Crystal  Symmetry  System  Theory  Remark  Calculated E_g [eV]  measured
defect chalcopyrite mercury gallium selenide  -  -  PBE0@PBE  -  2.4  band gap = 1.93 eV (a direct gap, at an unstated temperature)
antifluorite K2ReCl6  Fm-3m  +1.5% uniaxial strain along [001]  GW (G₀W₀@r2SCAN)  not the ground state  3.8  -
Co2Mo3Ni  P-6m2, hexagonal  -  HSE06 hybrid DFT  -  0.0  -
Al2IrRh3W2  Cmmm, orthorhombic  -  HSE06 hybrid DFT  -  0.0  -
GaAl2B2As5  R3m  -  MGGAC  -  1.0  -
6H-ZnS  P63mc  -  PBEsol0  -  3.9  band gap = 3.84 eV (6H)
S3Se2TeZr3  Cm, monoclinic  -  BEEF-vdW  doubtful: the gap is so narrow that the bands may be crossed or inverted  0.0  -
Cu2In5P4S4Tl  I-42m, tetragonal  -  r2SCAN meta-GGA  doubtful: the gap is so narrow that the bands may be crossed or inverted  0.1  -
KLi4Rb3Te4  I4mm, tetragonal  -  HISS  -  3.4  -
C6H12O2  P-1, triclinic  -  MGGAC  -  6.2  -
Ge2N2O  Cmc21  +2.25% shear strain between [100] and [010]  DD-r2SCANH  -  5.5  -
Ge12SiSn3  R3m, rhombohedral  (0001)-plane biaxial strain: +1.6%  HSE06 hybrid DFT  -  0.0  -